Computed values

* 3R-MoSSe in R3m, No. 160: PET-MAD-S 1.6+D3(BJ) (machine-learned potential) average volume per atom 19.0 Å³/atom
* CSnTeZn in R3m, No. 160: PET-MAD-S 1.6 (machine-learned potential) average volume per atom 21.4 Å³/atom
* thortveitite-type indium digermanate in C2/m, No. 12: MACE-MPA-0 (machine-learned potential) average volume per atom 13.5 Å³/atom; vs experiment: volume 12.73 Å³/atom (300 K, diffraction)
* rock-salt CsCl in Fm-3m: PET-OMat-S (machine-learned potential) average volume per atom 44.4 Å³/atom; vs experiment: volume 43.24 Å³/atom (diffraction)
* ordered SnS0.5Se1.5 in Pm, No. 6: MACE-MPA-0+D3(BJ) (machine-learned potential) average volume per atom 24.8 Å³/atom
* Cs2NaSbCl6 in P4/mmm: MACE-MPA-0 (machine-learned potential) average volume per atom 33.4 Å³/atom
* BeCo2Si in Fm-3m, No. 225: MACE-MPA-0 (machine-learned potential) average volume per atom 9.6 Å³/atom
* zinc tin nitride (ZnSnN2) in P-6m2, No. 187: GGA-PBEsol average volume per atom 12.8 Å³/atom
* Mg4Ni3 in C2/m, No. 12: r²SCAN average volume per atom 15.9 Å³/atom
* Se2Sn3Te in Immm, No. 71: r²SCAN average volume per atom 28.9 Å³/atom
* Al3Mg5 in Amm2, No. 38: GGA-PBEsol average volume per atom 19.7 Å³/atom
* Al3Sb2P in I-4m2: GGA-PBE average volume per atom 26.8 Å³/atom